DFT results

TaCu6Al5 (Cmmm, orthorhombic) by LDA => average DOS within approximately ±0.4 eV of the Fermi level 0.395 states/eV per atom
Cr4Al11 (P-1, triclinic), uniaxial strain ε = +3.6% along [100] by PBEsol => average DOS within approximately ±0.4 eV of the Fermi level 0.549 states/eV per atom, electron spin polarization in an energy window around EF -26.70 %, largest local spin magnetic moment μ_spin 1.605 Bohr magnetons, strain-induced change in total energy 9.828 meV per atom, stress along the uniaxial loading direction (positive for tension) 6.162 GPa
Sn2CrTe2F2 (P-4m2, tetragonal), under biaxial strain of +4.5% in the (001) plane by PBEsol (remark: not the ground state) => average DOS within approximately ±0.4 eV of the Fermi level 0.591 states/eV per atom, largest local spin magnetic moment μ_spin 3.295 Bohr magnetons, strain-induced change in total energy 13.94 meV per atom, direction-averaged in-plane stress σip (positive for tension) 1.672 GPa
SnGe11 (C222, orthorhombic), under biaxial strain of -1% in the (010) plane by GFN1-xTB (tight binding) => average DOS within approximately ±0.4 eV of the Fermi level 0.066 states/eV per atom, strain-induced change in total energy 1.695 meV per atom, direction-averaged in-plane stress σip (positive for tension) -1.085 GPa
FePdSb (P4/nmm, tetragonal), 90° spin-spiral state by HSE06 => average DOS within approximately ±0.4 eV of the Fermi level 0.376 states/eV per atom, largest local spin magnetic moment μ_spin 3.146 Bohr magnetons
Zr2NiSi (Pmmn, orthorhombic) by r2SCAN => average DOS within approximately ±0.4 eV of the Fermi level 0.808 states/eV per atom, energy difference ΔE with respect to the Pmma ordered configuration -108.3 meV per atom
TaNb2Ni2Al7 (Cm, monoclinic), under biaxial strain of +2% in the (100) plane by LDA => average DOS within approximately ±0.4 eV of the Fermi level 0.641 states/eV per atom
HfTiPt9In (I4/mmm, tetragonal) by HSE06 => average DOS within approximately ±0.4 eV of the Fermi level 0.315 states/eV per atom
InTi4NiSe8 (F-43m, cubic), constrained to the InCr4NiSe8 lattice by optB88-vdW => average DOS within approximately ±0.4 eV of the Fermi level 0.619 states/eV per atom, electron spin polarization in an energy window around EF 26.02 %, largest local spin magnetic moment μ_spin 0.385 Bohr magnetons
Fe2Co2Cu5Au3 (Cm) by HSE12s => average DOS within approximately ±0.4 eV of the Fermi level 0.234 states/eV per atom, electron spin polarization in an energy window around EF -7.77 %, largest local spin magnetic moment μ_spin 3.521 Bohr magnetons
chromium diantimonide (CrSb2) (Pnn2, orthorhombic), +2% uniaxial deformation along [100], cell otherwise fixed by PBEsol => average DOS within approximately ±0.4 eV of the Fermi level 0.425 states/eV per atom, largest local spin magnetic moment μ_spin 2.544 Bohr magnetons, strain-induced change in total energy 4.057 meV per atom, stress along the uniaxial loading direction (positive for tension) 2.926 GPa; vs measured: unstrained CrSb2 (orthorhombic marcasite, Pnnm): ordered moment = 1.9 μB (for Cr, neutron diffraction)
HfTi2Fe3Rh3Ga3 (Imm2, orthorhombic), constrained to the HfTi2Fe3Co3Ga3 lattice by BEEF-vdW => average DOS within approximately ±0.4 eV of the Fermi level 0.231 states/eV per atom
MnRu5Sn6 (C2/m, monoclinic) by HSE06 => average DOS within approximately ±0.4 eV of the Fermi level 0.342 states/eV per atom, electron spin polarization in an energy window around EF -26.37 %, largest local spin magnetic moment μ_spin 4.108 Bohr magnetons
Ti2FeIr2PdZnGa (I2_12_12_1, orthorhombic) by vdW-DF2 => average DOS within approximately ±0.4 eV of the Fermi level 0.369 states/eV per atom, electron spin polarization in an energy window around EF 11.56 %, largest local spin magnetic moment μ_spin 0.414 Bohr magnetons
In2BiS4 (Imma, orthorhombic) by PBEsol (remark: doubtful: the average over energy may be far from the value at the Fermi level itself, and can even change the other way) => average DOS within approximately ±0.4 eV of the Fermi level 0.257 states/eV per atom
Ag2PbTe3 (Cmc21) by PBEsol => average DOS within approximately ±0.4 eV of the Fermi level 0.583 states/eV per atom